Relaxed structures from a DFT study of interstitial Co in La2O3 (P-3m1)

They can include metastable forms and reference structures, such as a clean host or a free molecule. Learned potentials proposed many of the starting structures, and made any amorphous part.

A periodic cell (CoLa24O36, charge +3), relaxed in r2SCAN with forces of up to 0.23 eV/Å left:
61
Lattice="7.8705 0 -6.1266 -3.9353 6.8161 -6.1266 3.9353 6.8161 6.1266" pbc="T T T"
Co 3.915 6.822 -9.183
O 2.329 5.904 -8.282
O 5.515 5.905 -8.297
O 3.917 8.663 -8.299
La 3.926 4.447 -7.353
La 1.864 8.017 -7.359
La 5.975 8.012 -7.356
O 1.95 3.471 -6.151
O 7.797 6.763 -6.17
O 2.029 10.215 -6.176
O 5.905 3.425 -6.148
O -0.012 6.83 -6.123
O 5.885 10.232 -6.122
O 3.932 6.832 -5.784
La 7.853 2.385 -4.874
La -1.894 5.636 -4.888
La 5.795 12.452 -4.892
La 4.008 2.187 -4.526
La 2.001 5.688 -4.519
La 5.869 5.734 -4.515
La -0.158 9.041 -4.517
La 3.898 9.062 -4.521
La 7.881 9.241 -4.528
O -2.359 7.747 -3.95
O 6.262 0.917 -3.947
O 3.941 4.467 -3.922
O 7.841 4.481 -3.926
O -0.067 4.6 -3.941
O 1.872 7.989 -3.918
O 5.95 8.019 -3.914
O 3.991 11.395 -3.934
O 7.854 11.802 -3.948
O 3.971 2.235 -2.186
O -0.028 2.36 -2.213
O 9.759 5.631 -2.194
O -0.086 9.073 -2.183
O 7.871 9.168 -2.184
O 2.034 12.471 -2.199
O 1.93 5.67 -2.11
O 5.916 5.681 -2.105
O 3.909 9.136 -2.099
La 1.907 1.141 -1.592
La 7.824 4.412 -1.586
La -0.128 4.64 -1.594
La 9.849 7.926 -1.609
La 0.009 11.402 -1.597
La 4.06 11.428 -1.603
La 3.916 4.543 -1.479
La 1.934 7.97 -1.476
La 5.902 7.968 -1.477
O 3.92 6.822 0.007
O 1.965 3.335 0.053
O 7.904 6.882 0.051
O 1.862 10.253 0.057
La 1.936 5.684 1.488
La 5.901 5.676 1.484
La 3.921 9.112 1.482
O 3.926 4.516 2.115
O 1.919 7.968 2.111
O 5.907 7.978 2.119
O 3.92 6.828 5.796

A periodic cell (CoLa24O36, charge +3, atomic moments summing to 2 μB), relaxed in r2SCAN with forces of up to 0.14 eV/Å left:
61
Lattice="7.8705 0 -6.1266 -3.9353 6.8161 -6.1266 3.9353 6.8161 6.1266" pbc="T T T"
Co 3.919 6.824 -9.185
O 5.436 6.011 -8.365
O 3.967 8.635 -8.318
O 2.025 5.692 -8.199
La 3.861 4.473 -7.368
La 1.834 7.926 -7.389
La 6.078 8.061 -7.41
O 7.794 6.732 -6.211
O 1.984 10.14 -6.189
O 5.889 3.417 -6.121
O -0.014 6.824 -6.122
O 5.887 10.23 -6.122
O 2.036 3.369 -6.048
O 3.884 6.766 -5.85
La 7.914 2.358 -4.875
La -1.865 5.722 -4.856
La 5.698 12.401 -4.836
La 3.953 2.226 -4.563
La 3.903 9.011 -4.556
La 1.999 5.672 -4.532
La 5.874 5.705 -4.543
La -0.046 9.09 -4.545
La 7.89 9.264 -4.528
O -2.053 7.955 -4.047
O 5.979 7.995 -3.953
O 3.877 11.326 -3.973
O 6.337 0.819 -3.879
O 3.954 4.49 -3.894
O 7.84 4.454 -3.916
O -0.075 4.615 -3.91
O 1.909 7.957 -3.901
O 7.808 11.826 -3.925
O 3.979 2.218 -2.206
O -0.052 2.342 -2.224
O 9.731 5.651 -2.161
O 7.871 9.193 -2.198
O 1.995 12.511 -2.218
O 1.955 5.679 -2.135
O 5.94 5.665 -2.097
O 0.026 9.138 -2.148
O 3.952 9.081 -2.123
La 1.904 1.163 -1.587
La 7.818 4.384 -1.588
La -0.048 4.607 -1.553
La 9.835 7.943 -1.573
La 3.95 11.376 -1.575
La 0.003 11.453 -1.561
La 3.917 4.525 -1.476
La 1.989 7.947 -1.467
La 5.921 7.952 -1.486
O 1.865 3.469 -0.07
O 3.919 6.826 0.005
O 7.915 6.919 0.096
O 1.922 10.327 0.072
La 1.917 5.696 1.496
La 5.849 5.704 1.475
La 3.92 9.125 1.487
O 3.887 4.569 2.131
O 1.897 7.98 2.107
O 5.884 7.975 2.143
O 3.958 6.884 5.859

A periodic cell (CoLa24O36, charge +3, atomic moments summing to 3.9 μB), relaxed in r2SCAN with forces of up to 0.12 eV/Å left:
61
Lattice="7.8705 0 -6.1266 -3.9353 6.8161 -6.1266 3.9353 6.8161 6.1266" pbc="T T T"
Co 3.914 6.824 -9.184
O 5.335 6.005 -8.342
O 2.129 5.738 -8.246
O 3.929 8.893 -8.216
La 3.848 4.386 -7.363
La 6.014 8.108 -7.393
La 1.881 7.97 -7.339
O 7.773 6.776 -6.226
O 1.983 3.401 -6.101
O 5.889 3.418 -6.121
O -0.015 6.825 -6.122
O 1.898 10.176 -6.135
O 5.886 10.228 -6.123
O 3.855 6.809 -5.841
La 7.928 2.444 -4.876
La -1.914 5.681 -4.901
La 5.76 12.352 -4.858
La 3.973 2.193 -4.563
La 5.843 5.719 -4.557
La 1.976 5.683 -4.529
La 3.887 9.023 -4.547
La -0.088 9.081 -4.532
La 7.888 9.215 -4.528
O 7.845 4.537 -3.955
O -2.153 7.913 -3.996
O 3.919 11.338 -3.971
O 7.841 11.568 -4.033
O 6.432 0.826 -3.908
O 3.923 4.466 -3.929
O -0.112 4.64 -3.892
O 1.883 7.963 -3.899
O 5.942 7.991 -3.945
O 4.016 2.195 -2.223
O -0.022 2.366 -2.191
O 9.769 5.653 -2.168
O 7.866 9.112 -2.16
O 2.022 12.505 -2.22
O 1.943 5.672 -2.125
O 5.894 5.664 -2.122
O -0.015 9.127 -2.149
O 3.942 9.088 -2.138
La 1.927 1.152 -1.591
La 7.821 4.43 -1.587
La -0.064 4.638 -1.553
La 9.867 7.929 -1.559
La 0.022 11.441 -1.57
La 3.993 11.385 -1.586
La 3.914 4.511 -1.486
La 5.887 7.931 -1.482
La 1.971 7.967 -1.465
O 1.918 3.435 -0.019
O 3.921 6.825 0.005
O 2.005 10.29 0.016
O 7.937 6.874 0.109
La 1.952 5.716 1.494
La 5.869 5.684 1.473
La 3.923 9.139 1.494
O 3.899 4.56 2.147
O 1.944 7.982 2.134
O 5.896 7.982 2.132
O 3.989 6.842 5.854

A periodic cell (CoLa24O36, charge +1, atomic moments summing to 2 μB), relaxed in r2SCAN with forces of up to 0.16 eV/Å left:
61
Lattice="7.8705 0 -6.1266 -3.9353 6.8161 -6.1266 3.9353 6.8161 6.1266" pbc="T T T"
Co 3.95 6.81 -9.188
O 2.11 5.764 -8.301
O 5.775 5.758 -8.295
O 3.935 8.929 -8.3
La 3.938 4.465 -7.51
La 1.898 7.995 -7.52
La 5.976 7.993 -7.512
O 1.982 3.428 -6.157
O 7.85 6.824 -6.152
O 1.981 10.205 -6.159
O 5.905 3.415 -6.13
O 0.005 6.816 -6.128
O 5.905 10.226 -6.129
O 3.943 6.82 -5.91
La 7.869 2.353 -4.739
La -1.893 5.637 -4.744
La 5.836 12.461 -4.741
La 3.988 2.225 -4.577
La 2.008 5.689 -4.576
La 5.88 5.712 -4.572
La -0.078 9.064 -4.576
La 3.924 9.057 -4.572
La 7.889 9.166 -4.574
O 6.02 1.068 -3.967
O 0.003 4.56 -3.951
O -2.106 7.871 -3.96
O 7.876 11.522 -3.957
O 3.944 4.502 -3.935
O 7.857 4.534 -3.947
O 1.925 7.971 -3.938
O 5.939 7.985 -3.934
O 3.954 11.357 -3.948
O -0.012 2.318 -2.196
O 3.934 2.258 -2.18
O 9.806 5.648 -2.196
O -0.017 9.098 -2.184
O 7.885 9.102 -2.178
O 2.014 12.486 -2.191
O 1.962 5.686 -2.142
O 5.904 5.674 -2.143
O 3.94 9.097 -2.14
La 1.929 1.136 -1.556
La 7.852 4.472 -1.553
La -0.056 4.598 -1.554
La 9.86 7.922 -1.557
La 0.014 11.397 -1.558
La 4.016 11.386 -1.557
La 3.926 4.538 -1.497
La 5.915 7.947 -1.498
La 1.964 7.968 -1.497
O 1.95 3.392 0.025
O 3.935 6.818 -0.003
O 7.888 6.806 0.018
O 1.958 10.243 0.027
La 1.955 5.682 1.495
La 5.909 5.67 1.492
La 3.94 9.095 1.492
O 3.936 4.537 2.136
O 1.963 7.957 2.14
O 5.907 7.953 2.138
O 3.927 6.82 5.91

A periodic cell (CoLa24O36, charge -1), relaxed in r2SCAN with forces of up to 0.15 eV/Å left:
61
Lattice="7.8705 0 -6.1266 -3.9353 6.8161 -6.1266 3.9353 6.8161 6.1266" pbc="T T T"
O 2.014 5.625 -8.393
O 3.888 9.054 -8.302
O 5.826 5.627 -8.235
La 3.901 4.469 -7.679
La 1.96 7.866 -7.725
La 5.768 7.898 -7.508
O 0.019 6.725 -6.349
O 5.861 3.339 -6.122
O 3.771 6.876 -6.134
O 5.68 10.328 -6.08
O 7.869 6.49 -5.995
La -0.02 9.184 -5.13
La 7.886 9.078 -4.764
La 5.94 5.631 -4.657
La 5.908 12.446 -4.68
La 7.895 2.223 -4.608
La 3.933 2.289 -4.643
La -1.863 5.727 -4.586
La 1.893 5.817 -4.571
La 3.891 9.123 -4.602
O 5.915 7.955 -4.113
O 7.909 11.323 -4.076
O 5.882 1.103 -3.997
O 0.052 4.495 -3.952
O 3.901 4.563 -3.993
O 3.911 11.393 -3.95
O 7.859 4.462 -3.905
O -1.93 7.984 -3.792
O 1.897 8.055 -3.771
Co -0.02 7.997 -3.257
O 5.918 5.696 -2.257
O 7.903 9.059 -2.283
O -0.027 2.251 -2.229
O 9.858 5.676 -2.184
O 4.001 9.075 -2.197
O 1.915 12.469 -2.232
O 3.923 2.295 -2.123
O 2.021 5.684 -2.13
La 1.916 1.088 -1.587
La 3.969 4.602 -1.6
La 5.956 7.952 -1.571
La 9.841 7.952 -1.561
La 0.009 11.331 -1.569
La 7.863 4.516 -1.501
La 0.009 4.57 -1.529
La 3.933 11.37 -1.523
La 2.095 7.939 -1.382
O -0.017 9.003 -1.361
O 4.03 6.782 -0.071
O 7.856 6.836 -0.064
O 5.965 10.135 -0.077
O 0.066 0.048 -0.038
O 1.83 3.395 -0.004
O 5.974 3.483 -0.021
O 2.212 10.306 0.002
La 1.91 5.617 1.501
La 5.886 5.67 1.471
La 3.962 9.11 1.469
O 1.972 7.929 2.03
O 3.923 4.489 2.144
O 5.924 7.939 2.154

A periodic cell (CoLa24O36, charge -1, atomic moments summing to 1.6 μB), relaxed in r2SCAN:
61
Lattice="7.8705 0 -6.1266 -3.9353 6.8161 -6.1266 3.9353 6.8161 6.1266" pbc="T T T"
O 1.969 5.631 -8.35
O 3.9 9.064 -8.301
O 5.768 5.593 -8.227
La 3.872 4.467 -7.651
La 1.976 7.872 -7.691
La 5.81 7.901 -7.56
O 0.013 6.747 -6.244
O 5.839 3.311 -6.1
O 3.806 6.837 -6.133
O 5.76 10.32 -6.098
O 7.892 6.602 -6.016
La -0.02 9.216 -5.05
La 5.939 5.643 -4.67
La 7.883 9.079 -4.717
La 5.888 12.458 -4.654
La 7.87 2.249 -4.635
La 3.944 2.266 -4.628
La -1.914 5.699 -4.571
La 1.943 5.762 -4.582
La 3.908 9.118 -4.616
O 5.909 7.952 -4.086
O 5.888 1.097 -3.962
O 0.046 4.471 -4.003
O 3.941 4.54 -4
O 7.872 11.33 -4.045
O 7.867 4.49 -3.933
O -1.96 8.027 -3.923
O 1.927 8.075 -3.908
O 3.911 11.381 -3.935
Co -0.013 7.697 -3.218
O 5.943 5.702 -2.264
O 7.884 9.05 -2.28
O -0.019 2.284 -2.212
O 2.101 5.647 -2.154
O 9.85 5.694 -2.187
O 3.975 9.074 -2.183
O 1.932 12.498 -2.197
O 3.937 2.273 -2.105
O -0.022 9.067 -1.705
La 1.915 1.12 -1.557
La 0.027 4.647 -1.579
La 4.009 4.584 -1.587
La 5.936 7.944 -1.561
La 9.848 7.973 -1.555
La 7.88 4.523 -1.516
La 0.005 11.366 -1.512
La 3.909 11.362 -1.499
La 2.037 7.927 -1.433
O 5.949 10.14 -0.055
O 0.023 0.047 -0.039
O 1.889 3.437 -0.004
O 5.963 3.496 -0.026
O 4.038 6.769 -0.038
O 7.848 6.83 -0.025
O 2.092 10.298 0.006
La 1.932 5.632 1.499
La 5.894 5.681 1.496
La 3.959 9.087 1.47
O 1.977 7.94 2.061
O 3.933 4.48 2.175
O 5.914 7.946 2.181

A periodic cell (CoLa24O36, charge -3), relaxed in r2SCAN with forces of up to 0.26 eV/Å left:
61
Lattice="7.8705 0 -6.1266 -3.9353 6.8161 -6.1266 3.9353 6.8161 6.1266" pbc="T T T"
Co 4.428 6.504 -9.153
O 1.824 5.509 -8.168
O 6.028 5.675 -8.109
O 3.847 9.311 -8.121
La 2.091 7.806 -7.774
La 5.858 8.033 -7.654
La 3.948 4.518 -7.628
O 5.863 3.371 -6.145
O 0.031 6.813 -6.095
O 5.927 10.277 -6.131
O 3.86 6.842 -6.011
La 5.877 5.646 -4.679
La -1.909 5.727 -4.682
La 1.944 5.741 -4.665
La 7.91 9.02 -4.651
La 3.945 9.117 -4.685
La 0.063 9.176 -4.655
La 3.817 2.288 -4.646
La 7.794 2.119 -4.488
La 6.042 12.511 -4.508
O 5.664 1.162 -4.089
O 5.9 7.939 -4.071
O -1.851 8.095 -4.089
O 7.969 11.211 -4.055
O 3.897 4.545 -4.035
O 7.851 4.547 -3.983
O 1.969 7.993 -4
O 3.917 11.369 -3.966
O 0.019 4.537 -3.944
O 5.85 5.698 -2.283
O 3.929 9.05 -2.278
O 3.947 2.271 -2.154
O 1.985 5.712 -2.243
O 7.849 9.043 -2.203
O 0.03 9.129 -2.169
O 0.02 2.296 -2.116
O 9.803 5.715 -2.136
O 1.948 12.501 -2.076
La 5.879 7.943 -1.557
La 1.993 1.155 -1.469
La 0.069 4.543 -1.469
La 3.927 4.532 -1.547
La 7.823 4.673 -1.477
La 1.971 7.957 -1.539
La 9.855 7.993 -1.461
La 3.865 11.273 -1.504
La -0.063 11.389 -1.475
O 2.088 3.552 -0.08
O 7.629 6.864 -0.063
O 0.177 6.804 0.037
O 3.936 6.838 -0.013
O 2.056 10.071 -0.024
O 5.774 10.056 0.017
O 5.812 3.633 0.082
La 1.944 5.682 1.53
La 5.897 5.69 1.545
La 3.932 9.086 1.538
O 3.91 4.602 2.249
O 2.001 7.941 2.238
O 5.861 7.94 2.271
O 3.879 6.847 5.986

A periodic cell (CoLa24O36, charge -3, atomic moments summing to 1.5 μB), relaxed in r2SCAN with forces of up to 0.21 eV/Å left:
61
Lattice="7.8705 0 -6.1266 -3.9353 6.8161 -6.1266 3.9353 6.8161 6.1266" pbc="T T T"
Co 4.339 6.454 -9.121
O 1.813 5.555 -8.219
O 5.977 5.671 -8.235
O 3.861 9.321 -8.153
La 2.054 7.864 -7.706
La 3.911 4.51 -7.552
La 5.854 8.04 -7.643
O 5.876 3.355 -6.143
O 0.028 6.815 -6.098
O 5.892 10.29 -6.124
O 3.844 6.866 -6.027
La -1.89 5.696 -4.717
La 3.905 9.127 -4.689
La 3.893 2.275 -4.637
La 1.966 5.737 -4.639
La 5.938 5.696 -4.615
La 7.89 8.99 -4.6
La 0.05 9.159 -4.642
La 7.837 2.153 -4.53
La 5.971 12.45 -4.549
O -1.841 8.062 -4.056
O 7.948 11.228 -4.052
O 5.76 1.131 -4.012
O 0.029 4.544 -3.956
O 3.911 4.543 -4.018
O 7.863 4.459 -4.022
O 1.959 7.983 -3.954
O 5.822 7.994 -4.046
O 3.898 11.376 -3.967
O 0.016 2.294 -2.156
O 3.947 2.268 -2.166
O 1.964 5.7 -2.207
O 5.788 5.663 -2.23
O 0.024 9.12 -2.155
O 3.93 9.059 -2.237
O 7.852 9.136 -2.164
O 9.892 5.675 -2.144
O 1.954 12.509 -2.12
La 5.919 7.929 -1.581
La 1.971 1.163 -1.482
La 0.018 4.539 -1.475
La 3.899 4.525 -1.52
La 7.846 4.705 -1.527
La 1.973 7.958 -1.513
La 9.824 7.961 -1.515
La 3.878 11.291 -1.51
La -0.019 11.372 -1.464
O 2.017 3.467 -0.098
O 0.084 6.808 0.004
O 3.949 6.834 -0.011
O 7.755 6.855 -0.023
O 2.048 10.141 -0.044
O 5.849 10.15 0.009
O 5.815 3.553 0.091
La 5.875 5.695 1.519
La 3.971 9.099 1.505
La 1.906 5.708 1.558
O 3.911 4.59 2.22
O 2.063 7.988 2.186
O 5.896 7.953 2.228
O 3.923 6.836 6.021

A periodic cell (CoLa24O36, charge -2, atomic moments summing to 0.9 μB), relaxed in r2SCAN with forces of up to 0.14 eV/Å left:
61
Lattice="7.8705 0 -6.1266 -3.9353 6.8161 -6.1266 3.9353 6.8161 6.1266" pbc="T T T"
O 1.992 5.636 -8.372
O 3.879 9.065 -8.303
O 5.757 5.586 -8.217
La 3.869 4.455 -7.665
La 1.969 7.878 -7.705
La 5.792 7.879 -7.543
O 0.007 6.746 -6.312
O 5.845 3.321 -6.11
O 3.774 6.851 -6.127
O 5.696 10.371 -6.087
O 7.883 6.501 -6.006
La -0.029 9.129 -5.039
La 7.891 9.093 -4.785
La 5.931 5.63 -4.678
La 5.896 12.458 -4.665
La 7.866 2.242 -4.646
La 3.93 2.278 -4.648
La 3.913 9.136 -4.617
La -1.831 5.742 -4.547
La 1.888 5.839 -4.541
O 5.919 7.95 -4.13
O 7.889 11.33 -4.079
O 5.875 1.103 -3.98
O 0.084 4.445 -3.987
O 3.921 4.54 -4.001
O 7.863 4.474 -3.916
O -2.007 8.044 -3.874
O 3.901 11.398 -3.933
O 1.964 8.14 -3.838
Co -0.021 7.838 -3.152
O 5.931 5.7 -2.278
O 7.9 9.044 -2.293
O -0.035 2.265 -2.236
O 9.85 5.693 -2.204
O 4.016 9.077 -2.185
O 1.913 12.492 -2.218
O 3.925 2.273 -2.149
O 2.12 5.653 -2.117
La 1.907 1.12 -1.573
La 4.013 4.563 -1.588
La 0.027 4.65 -1.574
La 5.952 7.941 -1.578
La 9.842 7.966 -1.577
La 7.871 4.518 -1.51
La 0.004 11.358 -1.529
La 3.914 11.371 -1.503
La 2.063 7.921 -1.408
O -0.02 9.054 -1.344
O 0.026 0.064 -0.053
O 7.854 6.829 -0.053
O 5.953 10.108 -0.085
O 1.857 3.401 -0.02
O 5.97 3.478 -0.046
O 4.061 6.757 -0.04
O 2.186 10.333 0.005
La 3.968 9.09 1.448
La 1.921 5.603 1.485
La 5.879 5.668 1.481
O 1.972 7.922 2.004
O 3.927 4.466 2.179
O 5.922 7.935 2.169

A periodic cell (CoLa24O36, atomic moments summing to 1 μB), relaxed in r2SCAN with forces of up to 0.20 eV/Å left:
61
Lattice="7.8705 0 -6.1266 -3.9353 6.8161 -6.1266 3.9353 6.8161 6.1266" pbc="T T T"
O 1.992 5.628 -8.373
O 3.91 9.047 -8.314
O 5.821 5.624 -8.244
La 3.895 4.468 -7.673
La 1.974 7.864 -7.726
La 5.765 7.893 -7.517
O 0.041 6.75 -6.233
O 5.88 3.329 -6.122
O -3.857 6.833 -6.144
O 3.789 6.866 -6.145
O 5.707 10.287 -6.09
O 7.875 6.544 -5.995
La -0.002 9.277 -5.168
La 7.865 9.053 -4.727
La 5.884 12.447 -4.67
La 7.905 2.217 -4.61
La 3.951 2.276 -4.633
La 5.956 5.627 -4.649
La -1.959 5.652 -4.608
La 1.941 5.76 -4.602
La 3.885 9.112 -4.588
O 5.899 7.944 -4.085
O 7.868 11.303 -4.053
O 5.894 1.1 -3.993
O 0.029 4.552 -3.955
O 3.921 4.556 -4.003
O 7.875 4.463 -3.919
O -1.886 7.94 -3.864
O 3.907 11.382 -3.95
O 1.861 8.027 -3.831
Co -0.045 7.909 -3.276
O 7.893 9.051 -2.27
O -0.016 2.269 -2.21
O 2.014 5.69 -2.16
O 5.934 5.697 -2.249
O 9.861 5.681 -2.17
O 3.981 9.085 -2.182
O 1.927 12.482 -2.211
O 3.931 2.293 -2.09
La 1.919 1.097 -1.577
La 3.973 4.624 -1.627
La 5.942 7.948 -1.564
La 9.84 7.961 -1.556
O -0.005 8.992 -1.571
La 0.006 11.332 -1.56
La 7.873 4.514 -1.512
La 0.004 4.579 -1.536
La 3.93 11.371 -1.52
La 2.092 7.937 -1.397
O 4.021 6.791 -0.08
O 1.87 3.425 -0.001
O 5.968 3.489 -0.017
O 7.847 6.839 -0.034
O 5.953 10.18 -0.045
O 2.148 10.317 0.024
La 1.918 5.637 1.517
La 5.9 5.692 1.485
La 3.962 9.129 1.493
O 3.934 4.488 2.147
O 1.978 7.947 2.053
O 5.92 7.958 2.162

A periodic cell (CoLa24O36, atomic moments summing to 2.7 μB), relaxed in r2SCAN with forces of up to 0.22 eV/Å left:
61
Lattice="7.8705 0 -6.1266 -3.9353 6.8161 -6.1266 3.9353 6.8161 6.1266" pbc="T T T"
O 1.968 5.651 -8.348
O 5.78 5.66 -8.254
O 3.927 9.068 -8.332
La 3.896 4.504 -7.651
La 1.962 7.899 -7.685
La 5.822 7.976 -7.54
O 0.009 6.749 -6.295
O 5.843 10.208 -6.154
O 5.904 3.372 -6.112
O -3.88 6.832 -6.108
O 3.833 6.864 -6.118
O 7.876 6.774 -6
La -0.011 9.299 -4.883
La 3.972 2.273 -4.632
La 7.909 2.256 -4.634
La -1.995 5.653 -4.632
La 1.961 5.667 -4.647
La 5.942 5.658 -4.639
La 3.865 9.075 -4.6
La 7.851 9.057 -4.621
La 5.893 12.474 -4.648
O 5.917 1.113 -3.986
O -0.009 4.465 -4.036
O 3.951 4.549 -3.999
O 5.866 7.948 -4.001
O -1.835 7.979 -3.985
O 1.808 7.99 -3.964
O 7.85 11.324 -3.993
O 3.933 11.353 -3.967
O 7.881 4.515 -3.944
Co -0.016 7.268 -3.174
O 0.019 2.281 -2.168
O 2.055 5.675 -2.174
O 5.94 5.688 -2.209
O 9.849 5.691 -2.156
O 3.922 9.071 -2.193
O 7.879 9.057 -2.195
O 1.949 12.486 -2.204
O 3.95 2.299 -2.137
O -0.027 9.072 -2.146
La -0.005 4.623 -1.583
La 3.966 4.598 -1.581
La 1.979 1.106 -1.541
La 7.891 4.527 -1.518
La 5.901 7.951 -1.539
La 9.864 7.97 -1.523
La 0.009 11.322 -1.539
La 3.921 11.37 -1.521
La 2.01 7.984 -1.414
O 1.963 3.465 0.029
O 5.933 3.452 0.01
O 7.863 6.812 0.007
O 3.982 6.851 -0.046
O 1.948 10.221 -0.044
O 5.925 10.199 -0.03
La 1.932 5.692 1.514
La 5.938 5.706 1.487
La 3.969 9.065 1.515
O 3.939 4.595 2.143
O 1.98 7.967 2.149
O 5.941 7.958 2.172

A periodic cell (CoLa24O36, charge +2, atomic moments summing to 1 μB), relaxed in r2SCAN with forces of up to 0.17 eV/Å left:
61
Lattice="7.8705 0 -6.1266 -3.9353 6.8161 -6.1266 3.9353 6.8161 6.1266" pbc="T T T"
Co 3.92 6.824 -9.184
O 5.564 5.915 -8.353
O 3.958 8.7 -8.334
O 2.009 5.702 -8.216
La 6.038 8.029 -7.468
La 3.876 4.488 -7.426
La 1.86 7.942 -7.444
O 7.808 6.758 -6.193
O 2.005 10.17 -6.193
O 1.986 3.393 -6.102
O 5.887 3.417 -6.12
O -0.015 6.825 -6.122
O 5.888 10.232 -6.122
O 3.899 6.773 -5.864
La 7.899 2.344 -4.816
La -1.891 5.706 -4.799
La 5.736 12.435 -4.775
La 3.997 2.213 -4.552
La 3.908 9.027 -4.556
La -0.058 9.088 -4.564
La 1.994 5.673 -4.543
La 5.874 5.709 -4.545
La 7.887 9.246 -4.539
O -2.039 7.945 -4.028
O 3.887 11.334 -3.958
O 6.211 0.916 -3.89
O 3.946 4.487 -3.908
O 7.842 4.477 -3.922
O -0.058 4.594 -3.929
O 1.915 7.956 -3.916
O 5.961 7.995 -3.942
O 7.817 11.764 -3.909
O 3.962 2.237 -2.189
O -0.044 2.347 -2.209
O 9.749 5.651 -2.174
O 0.014 9.131 -2.162
O 7.87 9.17 -2.193
O 1.99 12.512 -2.203
O 1.939 5.673 -2.132
O 5.925 5.673 -2.109
O 3.934 9.081 -2.124
La 1.911 1.162 -1.575
La 7.822 4.403 -1.577
La -0.092 4.622 -1.564
La 9.836 7.938 -1.571
La -0.002 11.438 -1.565
La 3.962 11.377 -1.555
La 3.915 4.533 -1.485
La 1.969 7.95 -1.482
La 5.915 7.961 -1.489
O 1.918 3.44 -0.016
O 3.92 6.824 0.004
O 7.903 6.894 0.077
O 1.896 10.295 0.075
La 1.927 5.684 1.499
La 5.869 5.703 1.487
La 3.921 9.115 1.494
O 3.907 4.568 2.132
O 1.913 7.972 2.119
O 5.897 7.98 2.141
O 3.941 6.877 5.874

A periodic cell (CoLa24O36, charge +2, atomic moments summing to 3 μB), relaxed in r2SCAN with forces of up to 0.18 eV/Å left:
61
Lattice="7.8705 0 -6.1266 -3.9353 6.8161 -6.1266 3.9353 6.8161 6.1266" pbc="T T T"
Co 3.92 6.824 -9.185
O 2.147 5.796 -8.295
O 5.681 5.81 -8.301
O 3.92 8.861 -8.287
La 1.848 8.017 -7.452
La 3.917 4.438 -7.446
La 5.993 8.014 -7.449
O 1.981 3.427 -6.151
O 7.828 6.81 -6.173
O 5.887 3.417 -6.121
O -0.015 6.825 -6.121
O 5.887 10.232 -6.121
O 3.917 6.815 -5.952
La 7.856 2.395 -4.796
La -1.879 5.632 -4.791
La 5.781 12.45 -4.794
La 3.985 2.209 -4.554
La 1.999 5.688 -4.561
La 5.863 5.723 -4.558
La 3.902 9.058 -4.561
La 7.879 9.201 -4.551
La -0.105 9.07 -4.55
O 7.854 11.604 -3.958
O 6.093 1.021 -3.943
O 3.937 4.501 -3.932
O 7.839 4.537 -3.939
O -0.016 4.572 -3.943
O -2.177 7.854 -3.948
O 1.902 7.975 -3.937
O 5.927 7.997 -3.942
O 3.934 11.36 -3.943
O -0.036 2.331 -2.186
O 3.921 2.258 -2.175
O 9.784 5.65 -2.175
O -0.031 9.106 -2.172
O 7.872 9.114 -2.18
O 2.003 12.494 -2.181
O 1.944 5.689 -2.139
O 5.9 5.679 -2.13
O 3.928 9.108 -2.134
La 1.905 1.147 -1.558
La 7.83 4.447 -1.569
La -0.081 4.624 -1.563
La 9.844 7.926 -1.559
La 0.005 11.408 -1.555
La 4.009 11.395 -1.567
La 3.912 4.549 -1.489
La 1.958 7.967 -1.489
La 5.901 7.953 -1.491
O 1.922 3.405 0.033
O 5.896 3.385 -0.034
O 3.921 6.824 0.005
O 1.943 10.263 0.042
O 7.881 6.836 0.055
La 1.944 5.692 1.499
La 5.881 5.683 1.497
La 3.924 9.098 1.499
O 3.914 4.539 2.145
O 1.937 7.966 2.139
O 5.894 7.963 2.147
O 3.923 6.836 5.963

A periodic cell (CoLa24O36, charge +4, atomic moments summing to 1 μB), relaxed in r2SCAN with forces of up to 0.14 eV/Å left:
61
Lattice="7.8705 0 -6.1266 -3.9353 6.8161 -6.1266 3.9353 6.8161 6.1266" pbc="T T T"
Co 3.617 6.622 -9.14
O 5.182 5.95 -8.436
O 3.812 8.549 -8.381
O 2.374 5.866 -8.111
La 5.982 7.988 -7.488
La 3.993 4.367 -7.096
La 1.893 8.031 -7.095
O 1.915 3.543 -6.171
O 0.046 6.678 -6.157
O 7.699 6.666 -6.24
O 5.973 3.275 -6.118
O 5.823 10.066 -6.133
O 4.049 6.856 -5.77
La 5.739 12.382 -5.255
La 7.939 2.292 -4.834
La -1.892 5.687 -4.824
La 1.992 5.654 -4.49
La 5.922 5.777 -4.499
La -0.056 9.117 -4.508
La 3.999 9.063 -4.49
La 7.862 9.295 -4.493
La 4.118 2.106 -4.422
O 6.253 0.695 -3.997
O 3.984 4.423 -3.973
O -2.007 7.933 -4.036
O 1.92 7.981 -3.99
O 4.068 11.438 -3.993
O 7.641 11.795 -3.998
O 7.887 4.434 -3.926
O -0.075 4.624 -3.837
O 6.012 8.017 -3.813
O 2.063 12.492 -2.262
O -0.001 2.3 -2.246
O 0.013 9.109 -2.165
O 4.072 2.211 -2.08
O 2.007 5.702 -2.125
O 5.947 5.679 -2.092
O 3.919 9.138 -2.084
O 7.911 9.232 -2.138
O 9.761 5.617 -2.028
La 1.946 1.137 -1.578
La 7.79 4.336 -1.637
La 9.867 7.977 -1.609
La 0.108 11.415 -1.594
La 4.092 11.448 -1.616
La 0.048 4.552 -1.488
La 3.953 4.55 -1.467
La 1.985 7.974 -1.47
La 5.934 7.982 -1.417
O 1.886 3.471 -0.07
O 5.99 3.446 -0.024
O 3.929 6.846 0.031
O 7.856 6.966 0.068
O 1.846 10.338 0.109
La 1.956 5.695 1.518
La 5.932 5.72 1.465
La 3.932 9.133 1.491
O 3.919 4.581 2.134
O 1.894 7.971 2.106
O 5.95 8.028 2.137
O 4.063 6.854 5.868
